crystal  space group  functional  bulk modulus [GPa]  observed
rock-salt hafnium nitride  Fm-3m  PBE  270  bulk modulus 306 GPa (rock salt)
Co3Ir2Si10  R-3m  PET-OMat-S (machine-learned potential)  152  -
arsenic  Pm-3m  PBE  80  As (R-3m): bulk modulus 59 GPa
gold  Fm-3m  WC  167  bulk modulus 173.5 GPa (single crystal, from literature single-crystal elastic constants)